Simulation summary

Within PW91, Cu12Sn2SiGe [Fmm2, no. 42] is found to have a density of states within about 0.4 eV of the Fermi energy of 0.260 states/eV per atom.
Within SCAN, Al2NAs [P-4m2, no. 115] is found to have a calculated band-gap energy of 0.00 eV.
Within MACE-MPA-0 (machine-learned potential), TiTa2NbCo8 [R3m] (+1.6% uniaxial strain along [0001], other dimensions held) is found to have an E_strain of 3.233 meV atom⁻¹ and a stress along the uniaxial loading direction (positive for tension) of 5.008 GPa.
PbSnO2S [P4/mmm, no. 123] was studied in PBEsol, where its elastic tensor component C44 equals 32.47 GPa, its Poisson's ratio from the Hill-averaged bulk and shear moduli equals 0.262, its aggregate compressional wave velocity V_P equals 4.876 km/s, its polycrystalline transverse sound velocity equals 2.768 km/s and its Debye temperature Θ_D from the average sound velocity equals 354.1 K.
InGa5N6 [P3m1] was studied in LDA, where its harmonic mean of the directional hole effective masses equals 0.514 m_0.
Within MS2, Tl2Y2S3O [Pm, no. 6] is found to have a formation energy of -1.81 eV atom⁻¹.
Within AM05, RuCu4Al10 [R-3m, no. 166] (biaxially strained by +2.4% in the (0001) plane) is found to have a density of states within about 0.4 eV of the Fermi energy of 0.347 states/eV per atom.
Within optB88-vdW, InNbS4 [P-6m2, no. 187] is found to have an atomic volume of 21.4 A^3/atom.
In2GaNAs2 [P3m1] was studied in MACE-MPA-0 (machine-learned potential), where its B_0 equals 65 GPa.
Pt2HgTe3 [P-3m1, no. 164] (biaxially strained by -1% in the (0001) plane) was studied in PBEsol, where its atomic volume equals 24.0 A^3/atom.
TiSi [Cmmm] (-2.4% biaxial strain in the (100) plane) was studied in PBEsol, where its density of states within about 0.2 eV of the Fermi energy equals 0.552 states/eV per atom and its average in-plane stress (tensile positive) equals -3.944 GPa.
Within LDA, Mo4SSeTe6 [P3m1, no. 156] (+1.6% equibiaxial strain in (0001), other strain components zero) is found to have an E_strain of 5.906 meV atom⁻¹ and an average in-plane stress (tensile positive) of 2.852 GPa.
Within PBE, BiNiO3 [R3c, no. 161] is found to have a B_0 of 123 GPa.
Within PBE+U, HoEu2Co8Al [P6_3/mmc, no. 194] is found to have a formation energy of -0.01 eV atom⁻¹.
Within WC, rutile HfO2 ([100] axis strained uniaxially by -3%) is found to have an atomic volume of 12.4 A^3/atom. Measurements on unstrained HfO2 (P21/c) find a volume of 11.53 Å³/atom (diffraction).
Mg4Bi2O9 [P-3c1, no. 165] was studied in PBE, where its atomic volume equals 11.9 A^3/atom.
Within PBEsol, Au2O3 [Fdd2, no. 43] is found to have an electron band mass of 0.92 m_0.
Within PBE+D2, Mg2CdZnS4 [P4mm] is found to have a harmonic mean of the directional hole effective masses of 0.435 m_0.
cubic perovskite YAlO3 (pressurized to 10 GPa) was studied in HSE06@PBE, where its calculated band-gap energy equals 4.77 eV.
Mn2AlB2 MAB phase ([100] axis strained uniaxially by +1.2%) was studied in PBE, where its distance from boron to the furthest atom in its first coordination sphere equals 1.751 Å and its strain averaged over the two transverse directions equals -0.354 %.
Within GFN1-xTB (tight binding), ZrSe2 [Pca2_1, no. 29] is found to have a calculated lowest direct band-gap energy E_dir of 0.442 eV. Experiment gives ZrSe2 (P-3m1) a smallest direct gap of 1.61 eV.
L10 NiCu ([110] axis strained uniaxially by +1%) was studied in PET-OMat-S (machine-learned potential), where its atomic volume equals 11.2 A^3/atom.
SrCuZnGe2 [I-4m2] was studied in PBEsol, where its atomic volume equals 18.6 A^3/atom.
Within PET-OMAD-S (machine-learned potential), GeSnO4 [P-4m2] (on the lattice of HfSnO4) (remark: without LO-TO splitting) is found to have an ω_max(Γ) of 684 cm^-1.
Cu2Ag5In3 [Pm, no. 6] was studied in PBE, where its shortest Ag–X distance (X in the first shell) equals 2.700 Å and its distance from silver to the furthest atom in its first coordination sphere equals 3.368 Å.
Within PBE0@PBE, GeSiO4 [P-42_1m, no. 113] is found to have a calculated band-gap energy of 5.72 eV.
Within r2SCAN, MgZn [P-6m2, no. 187] (+1.5% equibiaxial strain in (0001), other strain components zero) is found to have a density of states within about 0.2 eV of the Fermi energy of 0.289 states/eV per atom, a mean carrier speed at the Fermi energy of 11.37 10⁵ m/s, an E_strain of 2.800 meV atom⁻¹ and an average in-plane stress (tensile positive) of 1.580 GPa.
MgZnO2 [P3m1, no. 156] was studied in PBE+D3(BJ), where its atomic volume equals 12.1 A^3/atom.
Within PBE0@PBE, a sheet of W2S3Se is found to have a calculated band-gap energy of 3.01 eV.
ZrNbO4 [P4/mmm, no. 123] was studied in PET-OMat-S (machine-learned potential), where its atomic volume equals 10.9 A^3/atom.
Ti3CN2 [P-3m1] was studied in GFN1-xTB (tight binding), where its atomic volume equals 9.4 A^3/atom.
Pb3ZrTi2O9 [P4mm] (+0.8% uniaxial strain along [001]) was studied in MACE-MPA-0 (machine-learned potential), where its E_strain equals 0.071 meV atom⁻¹ and its stress along the uniaxial loading direction (positive for tension) equals 0.202 GPa.